DFT results

1. trigonal TaAlN₂ [P3m1]: HSEsol calculated bandgap energy 0.0 eV
2. orthorhombic YCoGe₂(100) [Cmcm], 10.2 Å slab: LDA calculated bandgap energy 0.0 eV
3. AgInTiS3 [Cmcm]: HISS calculated bandgap energy 0.6 eV
4. VMoF6 [R-3]: HISS calculated bandgap energy 3.8 eV
5. monoclinic Sr₃MgIn₂ [P2/m]: HSE03 calculated bandgap energy 0.0 eV
6. cubic SnO₂ [Fd3̄m]: LDA calculated bandgap energy 1.9 eV [expt.: SnO2 (P42/mnm): band gap = 3.6 eV (300 K, optical)]
7. tetragonal Zr₄RuRh(101) [P4/mmm], 15.6 Å slab: LDA calculated bandgap energy 0.0 eV
8. PtPd [P-6m2]: PBEsol calculated bandgap energy 0.0 eV
9. monoclinic Co₂AlSi₂ [C2/m]: r²SCAN calculated bandgap energy 0.0 eV
10. trigonal Nb₃TeCl₇ [P3̄m1], isolated sheet, 1 ML: HISS calculated bandgap energy 2.1 eV
11. tetragonal GdAu₂Si₂(100) [I4/mmm], 6.3 Å slab: HSE06 calculated bandgap energy 0.0 eV
12. Ag₄Cu₅, thin film exposing the (001) face, roughly 12 Å in thickness, a {531} face of the cubic parent, outermost silver substituted with rhodium: PBEsol calculated bandgap energy 0.0 eV
13. tetragonal RuPtNi₂ [P4/mmm]: WC calculated bandgap energy 0.0 eV
14. rhombohedral Ta₃Nb₄Co₆(101̄1) [R3̄m], 12.6 Å slab: HISS calculated bandgap energy 0.0 eV
15. NbWMo4 [Cmm2], (100) surface, 7.9 Å film: HISS calculated bandgap energy 0.0 eV
16. hexagonal MgNi₃(0001) [P6₃/mmc], 6.2 Å slab: HSE06 calculated bandgap energy 0.0 eV
17. monoclinic Pt₅Al(100) [C2/m], 5.7 Å slab: HISS calculated bandgap energy 0.0 eV
18. orthorhombic RuB(100) [Immm], 5.8 Å slab: HSE06 calculated bandgap energy 0.0 eV
19. trigonal InB₃N₄ [P3m1]: HSE06 calculated bandgap energy 1.1 eV
20. orthorhombic Sr₂CdO₃(100) [Immm], 10.6 Å slab: r²SCAN calculated bandgap energy 1.1 eV
21. monoclinic Sr₂AgGe₂ [C2/m]: r²SCAN calculated bandgap energy 0.0 eV
22. tetragonal Ta₂W(001) [I4/mmm], 19.5 Å slab: HSE06 calculated bandgap energy 0.0 eV
23. Sr2Cu2Zn [C2/m]: LDA calculated bandgap energy 0.0 eV
24. Ti₃Fe₂Pd, thin film exposing the (110) face, ~8 Å thick, indexed on the ordered crystal's axes, outermost Fe replaced by Ru: PBEsol calculated bandgap energy 0.0 eV
25. SrCa3Ge2S8 [C2]: r²SCAN calculated bandgap energy 2.5 eV
26. In5P3As2 [C2], (100) surface, 9.4 Å film: PBEsol calculated bandgap energy 0.8 eV [expt.: In5P3As2 (alloy, F-43m): band gap = 0.93 eV (film, 4 K, photoluminescence)]
27. Heusler Co₂MnGa(110), 4.0 Å slab: rSCAN calculated bandgap energy 0.0 eV [expt.: bulk Co2MnGa (Fm-3m): band gap = 0 eV (a metal, no gap)]
28. monoclinic PtNiCu₆(010) [C2/m], 7.3 Å slab: HSE06 calculated bandgap energy 0.0 eV
29. monoclinic Hf₂TiC₂(100) [C2/m], 9.5 Å slab: HSE06 calculated bandgap energy 0.0 eV
30. tetragonal Ti₂Ge(101) [I4/mcm], 3.9 Å slab: HISS calculated bandgap energy 0.0 eV
31. orthorhombic ordered GaP₀.₄Sb₀.₆(010) [Imm2], 10.3 Å slab: HSEsol calculated bandgap energy 0.9 eV [expt.: GaP0.4Sb0.6 (alloy, zinc blende, F-43m): band gap = 1.04 eV (film, 300 K, spectroscopic ellipsometry)]
32. orthorhombic CoNi₂Te₂(110) [Ibam], 10.3 Å slab: HSE06 calculated bandgap energy 0.0 eV